DFT results

We ran PBEsol on xenotime-type dysprosium arsenate(110) (5.0 Å film) (remark: doubtful) and found that its minimum nearest-neighbour distance is 1.686 Å.
We ran r2SCAN+D3(BJ) on a neutral niobium antisite on the tellurium site (NbTe) (site 2 of 3) in HfNbSeTe3 (space group Pm, No. 6) (24-atom cell) and found that its mean outward relaxation of the nearest neighbours around the defect is -0.132 Å and its greatest distance moved by any host atom is 0.408 Å.
We ran PBEsol on Cl substituting for Se (site 1 of 2) in Sc8As3PSe4 (space group R-3m) (1 in 8) and found that its electronic DOS in a window of about ±0.4 eV centered on the Fermi energy is 0.416 states/eV per atom.
When the (010) surface of Au2ZnAl2 (space group Pmmn) (8.7 Å film) is calculated with HSE06, the electronic DOS in a window of about ±0.2 eV centered on the Fermi energy is 0.295 states/eV per atom.
We ran r2SCAN on Pd substituting for Rh (site 1 of 2) in RuRh4Pt7 (space group P-3m1) (25% Pd) and found that its electronic DOS in a window of about ±0.4 eV centered on the Fermi energy is 1.450 states/eV per atom.
When CeNi2Ge2(100) (space group I4/mmm, No. 139) (4.1 Å film) is calculated with PBEsol+SOC, the surface energy σ is 1.53 J/m².
When Cd substituting for Au in Be12Au (space group I4/mmm) (1 in 4) is calculated with PBEsol, the substitution energy E_sub is 1.40 eV.
When CdSnZn2Te4(100) (space group I-4, No. 82) (9.8 Å film) is calculated with LDA, the computed E_g^dir is 0.720 eV.
We ran vdW-DF3-opt1 on In4Pb3GeTe4 (space group Pm, No. 6) (remark: doubtful: it includes the strain energy of another functional's geometry) and found that its E_form is -0.05 eV/atom.
We ran PET-OMAD-S (machine-learned potential) on Ti2In2N (space group R-3m, No. 166) (remark: without LO-TO splitting) and found that its maximum zone-center phonon frequency (no LO-TO splitting) is 586 cm-1.
We ran PBEsol on Ti8NiIrCo2 (space group I4/mmm, No. 139) and found that its electronic DOS in a window of about ±0.4 eV centered on the Fermi energy is 0.881 states/eV per atom, its spin polarization near E_F is -0.04 % and its ΔH_mix relative to Ti4IrCo (P4/mmm) and Ti4NiCo (P4/mmm) is -7.051 meV atom⁻¹.
We ran PBEsol on the (110) surface of RuFeAl2 (space group Fm-3m) (8.3 Å film) and found that its electronic DOS in a window of about ±0.2 eV centered on the Fermi energy is 1.050 states/eV per atom, its spin polarization near E_F is -52.51 % and its highest spin moment of any atom is 2.315 Bohr magnetons.
When Mg2TiIn3S8 (space group R-3m) is calculated with HSE06, the computed highest occupied to lowest unoccupied eigenvalue gap is 1.873 eV and the highest spin moment of any atom is 0.871 Bohr magnetons.
We ran PBEsol on Sr2Mg2AgAu3Zn2 (space group C2, No. 5) and found that its E_form is -0.44 eV/atom.
We ran PBEsol on a neutral vacant tungsten site (VW) in NbWSiC3 (space group P3m1, No. 156) (24-atom cell, from the pure elements) and found that its defect formation enthalpy ΔH_f is 3.36 eV.
We ran SCAN+rVV10 on FeCo3Ga2(110) (space group P4/mmm, No. 123) (8.0 Å film) (remark: doubtful) and found that its WF is 4.92 eV.
We ran r2SCAN on NbRh (space group P4/mmm, No. 123) and found that its cell parameter a is 2.852 Å, its c is 3.845 Å, its crystal density is 10.40 g/cc, its avg. NN distance r_NN is 2.786 Å and its minimum nearest-neighbour distance is 2.786 Å. As measured, it has a = 2.842, c = 3.809 Å (diffraction).
We ran r2SCAN on SrGa2Al(001) (space group Pnma, No. 62) (17.2 Å film) and found that its WF is 3.53 eV.
We ran HSE06 on a neutral vacant sulfur site (VS) in a sheet of Ga2TeS (32-atom cell) and found that its computed maximum gap around the Fermi energy is 1.220 eV and its computed highest occupied to lowest unoccupied eigenvalue gap is 1.220 eV.
We ran r2SCAN on SrAu2ZnAl (space group F222, No. 22) and found that its cell parameter a is 6.102 Å, its b-axis lattice constant is 6.140 Å, its c is 11.46 Å, its crystal density is 8.881 g/cc, its avg. NN distance r_NN is 2.753 Å and its average distance between Al and its 4 nearest neighbours is 2.599 Å.
When a neutral vacant arsenic site (VAs) (next to 2 B and 2 Ga) in InGa4BAs6 (space group P-4m2, No. 115) (24-atom cell, from the pure elements) is calculated with r2SCAN, the defect formation enthalpy ΔH_f is 3.33 eV.
We ran r2SCAN on L12 Fe3Pt and found that its electronic DOS in a window of about ±0.4 eV centered on the Fermi energy is 0.870 states/eV per atom, its spin polarization near E_F is -73.33 %, its highest spin moment of any atom is 3.106 Bohr magnetons and its orbital magnetic moment of the most magnetic element is 0.067 Bohr magnetons. As measured, Fe3Pt (Pm-3m) has an ordered moment of 2.7 μB (for Fe).
We ran HSE06 on Zn-site B in BeZnTe2 (space group I-42d) (1 out of 8) and found that its computed maximum gap around the Fermi energy is 1.324 eV and its computed highest occupied to lowest unoccupied eigenvalue gap is 0.000 eV.
When Ni substituting for Cu in YCuBC (space group P4/nmm) (1 in 8) is calculated with PBEsol, the substitution energy E_sub is -0.57 eV.